Simulation summary

Compound; Space group; System; experiment; Functional; Remark; Highest optical phonon frequency at Γ [cm⁻¹]
PbLa2SnO6; R3; -; -; DFT-PBEsol; without LO-TO splitting; 554
Ce₂N₂Se; P3̄m1; -1% biaxial strain in the (0001) plane; -; DFT-r2SCAN; without LO-TO splitting; 459
cubic perovskite CsMgCl₃; -; -; -; DFT (LDA); without LO-TO splitting; 278
WMo2STe3Se2; Cm; +1.5% biaxial strain in the (001) plane; -; rVV10; without LO-TO splitting; 344
MnAlF₅; Immm; +0.8% biaxial strain in the (100) plane; -; CHGNet 0.3.0 (machine-learned potential); without LO-TO splitting; 596
BaPt₃Ag₂; P6/mmm; -; -; MACE-MPA-0 (machine-learned potential); without LO-TO splitting; 180
Mg₂HgZn₂Se₅; R3m; +3% uniaxial strain along [11-20], other dimensions held; -; DFT-HSE06; without LO-TO splitting; 311
CsK3H4; I4/mmm; +2.4% biaxial strain in the (001) plane, other dimensions held; -; DFT-r2SCAN; without LO-TO splitting; 696
Sc₂AgIn; Fm3̄m; -; -; SevenNet-0 (machine-learned potential); without LO-TO splitting; 154
Zr₂W₃N₅; P6̄m2; -; -; PET-MAD-S 1.6 (machine-learned potential); without LO-TO splitting; 614
CaRhAg; Imma; -; -; DFT-PBEsol; without LO-TO splitting; 250
Cd₃GeI₈; R3̄m; -; -; DFT (LDA); without LO-TO splitting; 158
1T-SnSe₂; -; +2.25% shear strain between [11-20] and [0001]; -; r2SCAN+D3(BJ); without LO-TO splitting; 251
LaCo₂Ga₂B; P4/mmm; -; -; PET-OMat-S (machine-learned potential); without LO-TO splitting; 525
MgGa₂Se₄; R3̄m; -; -; r2SCAN+D3(BJ); without LO-TO splitting; 331
ordered Ta₀.₅Nb₁.₅Se; P4mm; -; -; HSE06+D3(BJ); without LO-TO splitting; 276
PdAgN₂; P6₃/mmc; -; -; DFT-HSE06; without LO-TO splitting; 696
In₄GaP₂Sb₃; R3m; -2% biaxial strain in the (0001) plane; -; SevenNet-l3i5+D3(BJ) (machine-learned potential); without LO-TO splitting; 362
TiO2; Pmn21; on the lattice of HfO2; unstrained TiO2 (rutile, P42/mnm): highest zone-centre phonon 826 cm⁻¹ (Raman); DFT-r2SCAN; without LO-TO splitting; 614
Cd₂Sn₂AsSb₃; C2; +3% uniaxial strain along [100], other dimensions held; -; SevenNet-l3i5 (machine-learned potential); without LO-TO splitting; 177
GeSiC; P3m1; -3% uniaxial strain along [0001], other dimensions held; -; MACE-MPA-0 (machine-learned potential); without LO-TO splitting; 687
wurtzite InN; -; -; InN (F-43m): highest zone-centre phonon 457 cm⁻¹ (film, Raman scattering); AM05; "doubtful: the result may have an error that comes from the set-up or the analysis; without LO-TO splitting"; 556
Ba2MoCuN; P4/mmm; -; -; HSEsol; "doubtful; without LO-TO splitting"; 490
SiTe2; Ibam; +1.5% biaxial strain in the (001) plane, other dimensions held; -; r2SCAN+D3(BJ); without LO-TO splitting; 414